Calculated properties

We ran HSE06 with spin-orbit coupling on monoclinic palladous chloride (C2/m, #12) and found that its HSE06 direct–fundamental gap difference including SOC is 0.48 eV and its spin–orbit lowering of the HSE06 gap E_g is -0.01 eV.
When orthorhombic CrFeBr4 (Fdd2, #43) is calculated with r²SCAN+U+rVV10, the highest magnetic moment on any atom is 3.61 μ_B, the J_s is 0.00 T and the magnetic energy difference ΔE = E_other − E_FM (lowest-energy other order) is -17 meV per magnetic atom.
When tetragonal calcium titanium trioxide perovskite is calculated with PBEsol, harmonic, the PBEsol frequency of the lowest zone-center optical mode (imaginary given as negative) is -105 cm-1, the PBEsol wavenumber of the highest mode at q = 0 with no LO-TO correction is 828 cm-1, the PBEsol-calculated frequency of the lowest-lying cell-doubling phonon (negative for an unstable mode) is -89 cm-1, the most negative phonon frequency (PBEsol, 0 if no imaginary modes) is -105 cm-1 and the ω_max (PBEsol phonons) is 830 cm-1.
When orthorhombic CrLi2Cl4 (Cmmm, #65) is calculated with r²SCAN+rVV10, the V/N is 19.2 A^3/atom. In the lab, CrLi2Cl4 (C2/c) shows a volume of 20.39 Å³/atom (diffraction).
When orthorhombic HgK2Se2 (Ibam, #72) is calculated with r²SCAN+rVV10, the bulk modulus B is 23 GPa.
We ran r²SCAN+rVV10 on cubic BaKSb (F-43m, #216) and found that its V/N is 45.9 A^3/atom.
We ran PBE against the same mixture on tetragonal Bi2IrRhTi2 (P-4m2, #115) (compare: mixture) and found that its PBE energy relative to the mixture of competing phases is 67 meV/atom.
We ran r²SCAN on Co2MnSn (Fm-3m) and found that its density is 9.19 g cm⁻³, its E_coh is 4.12 eV/atom and its N(E_F) is 0.385 per eV per atom.
We ran r²SCAN on 2H-AgInO2 (P63/mmc) and found that its magnetic moment is 0.00 μB per atom.
When cubic PtNpSb (F-43m, #216) is calculated with r²SCAN+rVV10, the magnetic moment is 0.00 μB per atom.
We ran PBE on hexagonal BiPd4Ac3 (P-6, #174) and found that its magnetic moment is 0.00 μB per atom.
When Pd3BrCl5 (P-1) is calculated with r²SCAN+rVV10, the formation enthalpy is -0.63 eV/atom.